formula & symmetry & system & functional & remark & result & measured \\
\hline
PtS2 & P-3m1 & interstitial Na & a hydrogen-like model (on r²SCAN+rVV10's band mass) & a hydrogen-like estimate & donor ionization energy ΔE_D from the conduction band edge 0.02 eV; depth of the defect's deepest level from the nearer band edge 0.02 eV & - \\
ZnAlBS4 & I-4, No. 82 & - & r²SCAN & - & K_0 69 GPa & - \\
T2-MgAl2C2 & P-3m1 & - & r²SCAN+rVV10 & - & crystal density 2.99 g/cc; energy relative to competing phases -40 meV atom⁻¹; atomization energy per atom 5.14 eV per atom & - \\
Ce3Pt3Sb4 & I-43d, No. 220 & - & HSE & - & calculated band-gap energy 0.80 eV & band gap 0.08 eV \\
NiPdTe & Pnma, No. 62 & - & r²SCAN, Reuss's bound at 300 K & - & bulk modulus (Reuss bound) at 300 K calculated with r²SCAN 118.1 GPa & - \\
Co3Sn5Si & C2/m & (110) surface & r²SCAN & - & work function φ 4.31 eV & - \\
ZrGe2 & Cmcm & (021) surface & r²SCAN & - & surface energy 1.12 J/m^2 & - \\
α-MnMoO4 & C2/m & - & harmonic phonons (r²SCAN+U, with PBEsol+U's Born charges) & - & lowest optical phonon frequency at Γ from r2SCAN+U (negative if imaginary) 19 cm^-1; highest Γ-point phonon frequency without LO-TO splitting (r2SCAN+U) 951 cm^-1; lowest vibrational frequency among modes that double the unit cell (r2SCAN with Hubbard U, negative for an unstable mode) -39 cm^-1; frequency of the most unstable phonon mode from r²SCAN+U (negative, or 0 if all modes are stable) -39 cm^-1; highest r2SCAN+U phonon frequency 986 cm^-1 & highest zone-centre phonon 944 cm⁻¹ (powder, Raman spectroscopy) \\